TiRuIrAl (P4mm) (+2% uniaxial strain along [110]) was studied in hybrid DFT (HSE06), where its calculated E_gap equals 0.00 eV. Within DFT (PBE), Cr2WHfN4 (P3m1) (remark: doubtful) is found to have a calculated E_gap of 0.00 eV. anatase TiO2 (I41/amd) (+1.6% biaxial strain in the (100) plane, other dimensions held) was studied in LDA+U, where its calculated E_gap equals 2.34 eV. In the lab, unstrained TiO2 (anatase, I41/amd) shows a band gap of 3.2 eV (bulk value). NaNO2 (Imm2) (-3.6% biaxial strain in the (100) plane, other dimensions held) was studied in GW (G₀W₀@PBE), where its calculated E_gap equals 6.41 eV. As measured, unstrained NaNO2 (Imm2) has an optical gap of 3.14 eV (single crystal, 298 K, approximate, optical absorption edge). Within DFT (r2SCAN), BaAs2 (P6/mmm) is found to have a calculated E_gap of 0.00 eV. IrPd2NiGe2 (P-4m2) was studied in WC, where its calculated E_gap equals 0.00 eV. Within DFT (PBEsol), Ca2BiTaO6 (P4/mmm) (on the lattice of Sr2BiTaO6) is found to have a calculated E_gap of 0.00 eV. Ni3O4 (Fd-3m) (+3% biaxial strain in the (001) plane) was studied in DFT (r2SCAN), where its calculated E_gap equals 0.00 eV. Cd3SiTe (Pmmm) was studied in revTPSS, where its calculated E_gap equals 0.00 eV. Ruddlesden-Popper Sr2TiO4 (I4/mmm) (at 4 GPa) was studied in RPBE, where its calculated E_gap equals 2.13 eV. In experiments on Sr2TiO4 (I4/mmm) at ambient pressure, the band gap is 3.5 eV (powder, UV-Vis against BaSO4). Within GW (G₀W₀@PBE), CdI2-type HfS2 (+1.12% shear strain between [1-100] and [11-20]) is found to have a calculated E_gap of 1.79 eV. Experimentally, HfS2 (P-3m1) has a band gap of 1.96 eV (n-type). Within HSE06@PBE, InBN2 (P3m1) is found to have a calculated E_gap of 1.80 eV.